{"compound": "hexagonal ErSi2 (erbium silicide)", "space_group": "P6/mmm, no. 191", "method": "PBE+D3", "heat of formation [eV per atom]": -0.57}
{"compound": "antifluorite Na2Se", "space_group": "Fm-3m", "method": "PBE+D3", "heat of formation [eV per atom]": -1.10, "experiment": "formation enthalpy = -341.4 kJ/mol, or -1.179 eV/atom (298 K)"}
{"compound": "dolomite CaMgC2O6", "space_group": "R-3, no. 148", "method": "DFT-PBE", "heat of formation [eV per atom]": -2.15, "experiment": "formation enthalpy = -2324.5 kJ/mol (dolomite, 298 K)"}
{"compound": "PbFCl-type BaClF", "method": "DFT-PBEsol", "heat of formation [eV per atom]": -3.34}
{"compound": "cubic BAs", "space_group": "F-43m, no. 216", "method": "AM05", "heat of formation [eV per atom]": -0.04}
{"compound": "rhombohedral RbClO3", "space_group": "R3m, no. 160", "method": "HSEsol", "heat of formation [eV per atom]": -0.77, "experiment": "formation enthalpy = -392.3 kJ/mol (298.15 K)"}
{"compound": "CsSnI3", "space_group": "Pnma", "method": "DFT-PBE", "remark": "it relaxed far from the starting structure", "heat of formation [eV per atom]": -0.96}
{"compound": "monoclinic Rb2Zn3Se4O12", "space_group": "P21/c, no. 14", "method": "r2SCAN0", "heat of formation [eV per atom]": -1.34}
{"compound": "alpha-Cr2O3", "method": "vdW-DF3-opt2", "heat of formation [eV per atom]": -2.16, "experiment": "formation enthalpy = -1139.7 kJ/mol (298 K)"}
{"compound": "NaCrSi2O6", "space_group": "C2/c", "method": "DFT-HSE06", "heat of formation [eV per atom]": -2.67}
{"compound": "monoclinic Ba2ZnV2O8 (barium zinc vanadium oxide)", "space_group": "P21/c, no. 14", "method": "BEEF-vdW", "heat of formation [eV per atom]": -2.66}
{"compound": "orthorhombic K3SbS4", "method": "r2SCAN+rVV10, corrected for spin-orbit coupling", "heat of formation [eV per atom]": -1.08}
{"compound": "demicheleite-(Br) (BiSBr)", "space_group": "Pnma, no. 62", "method": "revPBE+D3", "heat of formation [eV per atom]": -0.63, "experiment": "formation enthalpy = -168.2 kJ/mol (powder, 298 K, decomposition pressure measurements)"}
{"compound": "rhombohedral ScCl3 (scandium chloride)", "space_group": "R-3, no. 148", "method": "DFT (LDA)", "heat of formation [eV per atom]": -2.36, "experiment": "formation enthalpy = -922 kJ/mol (298 K)"}
{"compound": "trigonal Cs3Sb2Cl9", "space_group": "P321, no. 150", "method": "BEEF-vdW", "heat of formation [eV per atom]": -1.61}
{"compound": "infinite-layer NiLaO2", "method": "r2SCANh", "heat of formation [eV per atom]": -2.56}
{"compound": "Zr5Ge3", "space_group": "P63/mcm", "method": "LAK", "heat of formation [eV per atom]": -0.81}
{"compound": "tetragonal La2O2Te", "space_group": "I4/mmm, no. 139", "method": "rVV10", "heat of formation [eV per atom]": -3.14}
{"compound": "orthorhombic CsGdZnTe3 (cesium gadolinium zinc telluride)", "space_group": "Cmcm, no. 63", "method": "DFT (LDA)", "heat of formation [eV per atom]": -1.10}
{"compound": "Mn2Nb Laves phase", "method": "revPBE", "heat of formation [eV per atom]": -0.15, "experiment": "formation enthalpy = -0.156 eV per atom (at 298 K, by drop calorimetry)"}
{"compound": "SrHI3O9", "space_group": "P21/c", "method": "rVV10", "heat of formation [eV per atom]": -0.99}
{"compound": "kagome FeGe", "method": "AM05", "heat of formation [eV per atom]": -0.18}
{"compound": "monoclinic NbF5 (niobium fluoride)", "space_group": "C2/m, no. 12", "method": "OFR2", "heat of formation [eV per atom]": -3.09, "experiment": "formation enthalpy = -1813.8 kJ/mol (298 K)"}
{"compound": "CsTa3O6(SeO3)2", "space_group": "P-3m1", "method": "r2SCAN0", "heat of formation [eV per atom]": -2.33}